First-principles data

Crystal, Symmetry, System, Theory, Remark, Result, lab value
CsRb2LuI6, R3, -, DFT (r2SCAN), -, lowest optical phonon at the zone centre (negative if imaginary) 24.97 cm⁻¹; mean electronic relative permittivity 2.849; long-wavelength refractive index (mean over directions) 1.688; birefringence (extraordinary less ordinary index) -0.002, -
Ti3VC2Sn2, P3m1, -, DFT-PBEsol, -, lowest optical phonon at the zone centre (negative if imaginary) 72.15 cm⁻¹; resistivity from phonons at 300 K (in the basal plane) 17.16 μΩ cm; resistivity from phonons at 300 K (along c) 61.00 μΩ cm; electron-phonon coupling constant λ 0.356; electrons' mean free path at 300 K 6.690 nm, -
ScPd2Cu, P4/mmm, -, DFT (LDA), without LO-TO splitting, top optical phonon 246 cm⁻¹, -
BaHfP2O8, C2/m, "+1.5% uniaxial strain along [001], other dimensions held", GLLB-SC, -, theoretical band gap 8.42 eV, -
CaGeF6, R-3, cell parameters taken from SrGeF6, DFT (r2SCAN), without LO-TO splitting, top optical phonon 646 cm⁻¹, -
Li2MgZnH6, R3, at 3 GPa, DFT-PBEsol, -, lowest optical phonon at the zone centre (negative if imaginary) 149.5 cm⁻¹; mean electronic relative permittivity 5.202; long-wavelength refractive index (mean over directions) 2.281; birefringence (extraordinary less ordinary index) 0.038, -
AgPt2Cu, Pmmm, -, DFT-PBEsol, without LO-TO splitting, top optical phonon 211 cm⁻¹, -
AuZn5, P-62m, (0001) plane strained biaxially by -1.5%, MACE-MPA-0 (machine-learned potential), -, "energy relative to the unstrained cell 1.465 meV/atom; mean in-plane stress, positive in tension -1.016 GPa", -
Ag3AuC4N4S4, Pm, -, DFT-PBEsol, -, hole mass (harmonic mean over directions) 0.698 m_e; highest zone-centre vibration of the computed cell 2150 cm⁻¹, -
Cs2Au2HfSe3S, P1, cell parameters taken from Cs2Ag2HfSe3S, DFT-PBEsol, -, theoretical smallest direct gap 1.252 eV, -
BaMgAl3, I-4m2, -, SevenNet-l3i5 (machine-learned potential), -, bulk modulus 42 GPa, -
delafossite AgAlO2, R-3m, "under biaxial strain of +1.5% in the (10-10) plane, other dimensions fixed", PET-MAD-S 1.6 (machine-learned potential), -, "energy relative to the unstrained cell 6.661 meV/atom; mean in-plane stress, positive in tension 6.149 GPa", -
NaNCO, R-3, cell parameters taken from AgNCO, DFT (r2SCAN), -, lowest optical phonon at the zone centre (negative if imaginary) 55.36 cm⁻¹; mean electronic relative permittivity 2.095; long-wavelength refractive index (mean over directions) 1.447; birefringence (extraordinary less ordinary index) 0.276, -
V7Ge, Pm-3, -, PET-OMat-S (machine-learned potential), -, longitudinal speed of sound in a polycrystal 6.499 km/s; transverse speed of sound in a polycrystal 3.365 km/s; elastic Debye temperature 470.9 K, -
BaCaOSe, P63mc, -, DFT (LDA), without LO-TO splitting, top optical phonon 554 cm⁻¹, -
V6SnSb, Pm-3, -, PET-OMat-S (machine-learned potential), -, longitudinal speed of sound in a polycrystal 5.378 km/s; transverse speed of sound in a polycrystal 2.517 km/s; elastic Debye temperature 340.9 K, -
VPtTe4, P-3m1, -, r2SCAN+SOC, -, net moment 0.29 μB per atom, -
Ga2Al3As2Sb3, R3m, at 1.5 GPa, DFT-PBEsol, -, volume 25.7 Å³ per atom, -
SrCa2I6, P-6, -, AK13, -, mean electron mass 1.65 electron masses, -
CaLuS2, P4/mmm, -, PET-MAD-S 1.6 (machine-learned potential), -, shear modulus (Hill average) 45.45 GPa; Young's modulus (Hill average) 115.1 GPa; elastic constant C11 135.1 GPa; elastic constant C12 83.54 GPa; elastic constant C13 27.19 GPa; elastic constant C33 191.4 GPa, -
In3AlN4, Amm2, -, DFT-PBEsol, -, lowest optical phonon at the zone centre (negative if imaginary) 82.51 cm⁻¹; mean lattice thermal conductivity at 300 K 62.62 W/(m K); mean lattice thermal conductivity at 300 K with a single isotope of each element 63.14 W/(m K), -
LaCu2Ag3, P6/mmm, -, DFT-PBEsol, -, bulk modulus 101 GPa, -
LaAuZnGa2, I-4m2, on the lattice of LaCuZnGa2, MACE-MPA-0 (machine-learned potential), -, lowest optical phonon at the zone centre (negative if imaginary) 16.67 cm⁻¹, -
Sn4Se3Te, R-3m, cell parameters taken from Pb4Se3Te, HISS, -, theoretical smallest direct gap 0.194 eV, -
CrMoNi8, P4/m, -, DFT (r2SCAN), -, lattice constant a 5.596 Å; lattice constant c 3.485 Å; density 9.396 g/cm³; mean distance to the nearest neighbour 2.462 Å, -
Mn2Fe2PdPt, P2/m, cell parameters taken from Mn2Fe2PdNi, DFT (r2SCAN), -, mean distance to the nearest neighbour 2.565 Å; mean distance from the Pt site to its 12 nearest neighbours 2.667 Å, -
SrIn2O4, Pnma, uniaxially strained by +2.4% along [001], hybrid DFT (HSE06), -, theoretical smallest direct gap 3.475 eV, "unstrained SrIn2O4 (tunnel structure, Pnma): band gap 3.6 eV"
Ti4TaCo3, P4/mmm, uniaxially strained by -0.8% along [110], DFT (r2SCAN), without LO-TO splitting, top optical phonon 319 cm⁻¹, -
MoP, P-6m2, +1% biaxial strain in the (11-20) plane, DFT (r2SCAN), -, theoretical band gap 0.00 eV, "unstrained MoP (P-6m2): band gap 0 eV (a metal, no gap)"
CsRbHgO2, I4mm, -, TASK, -, mean electron mass 1.09 electron masses, -
NbVRuC, P-3m1, -, DFT (r2SCAN), -, theoretical band gap 0.00 eV, -
Cu2ZnSiS4, Pc, (001) plane strained biaxially by +0.75%, DFT (r2SCAN), -, lowest optical phonon at the zone centre (negative if imaginary) 70.62 cm⁻¹; mean electronic relative permittivity 6.737; long-wavelength refractive index (mean over directions) 2.596, -